We ran GW (G0W0 from r2SCAN) on Bi at the As position in monoclinic CsH6AsC2Se2 [C2/c, monoclinic] (1 in every 4 substituted) and found that its theoretical largest energy gap near the Fermi level is 3.980 eV and its theoretical E_LUMO − E_HOMO is 3.980 eV.
When Rb substituting for Cs (next to 2 Cs and 8 I) in Cs3LaI6 [P42/m] (1 in 12) is calculated with DFT-HSE06, the theoretical largest energy gap near the Fermi level is 4.352 eV and the theoretical E_LUMO − E_HOMO is 4.352 eV.
When tetragonal Na2TlNbO4 [I-42m, tetragonal] is calculated with B3LYP, the theoretical largest energy gap near the Fermi level is 5.009 eV and the theoretical E_LUMO − E_HOMO is 5.009 eV.
When the neutral As self-interstitial in tetragonal K2Sc2As2O [I4/mmm, tetragonal] (supercell of 35 atoms) is calculated with DFT-HSE06, the theoretical largest energy gap near the Fermi level is 0.276 eV and the theoretical E_LUMO − E_HOMO is 0.000 eV.
We ran DFT-HSE06 on Cr at the In position in rhombohedral IGZO (InGaZnO4) [R3m, rhombohedral] (1 in every 4 substituted) and found that its theoretical largest energy gap near the Fermi level is 3.108 eV, its theoretical E_LUMO − E_HOMO is 3.108 eV, its total spin moment per cell is 3 μ_B and its maximum spin magnetic moment on a single atom is 2.693 μ_B. In experiments on undoped InGaZnO4 (R-3m), the band gap is 3.5 eV (single crystal).
We ran r2SCAN+rVV10 on tetragonal silver aluminum telluride (AgAlTe2) [I-42d, tetragonal] and found that its theoretical largest energy gap near the Fermi level is 1.716 eV and its theoretical E_LUMO − E_HOMO is 1.716 eV. In the lab, AgAlTe2 (I-42d) shows a band gap of 2.3 eV.
We ran DFT-HSE06 on N substituting for O (2-fold site) in alpha-NaVO3 [C2/c] (1 in 24) and found that its theoretical largest energy gap near the Fermi level is 2.214 eV, its theoretical E_LUMO − E_HOMO is 2.214 eV, its total spin moment per cell is 1 μ_B and its maximum spin magnetic moment on a single atom is 0.643 μ_B. Experiment gives undoped NaVO3 (C2/c) a band gap of 3.1 eV (powder, 295 K, diffuse reflectance).
When trigonal lithium potassium sulfate is calculated with DD-r2SCANH, the theoretical largest energy gap near the Fermi level is 10.18 eV and the theoretical E_LUMO − E_HOMO is 10.18 eV.